First-principles data

compound & symmetry & method & average volume per atom [Å3/atom] & observed \\
\hline
F7 Fe2 K2 Na1 & Ccce & PBE+U & 15.3 & - \\
Al1 Ge2 Sn1 & Pmm2 & GGA-PBEsol & 20.3 & - \\
L12 NbCo3 & Pm-3m & PET-OMAD-S (machine-learned potential) & 11.6 & - \\
Pd (palladium) & - & PW91 & 15.4 & volume = 14.75 Å³/atom (diffraction) \\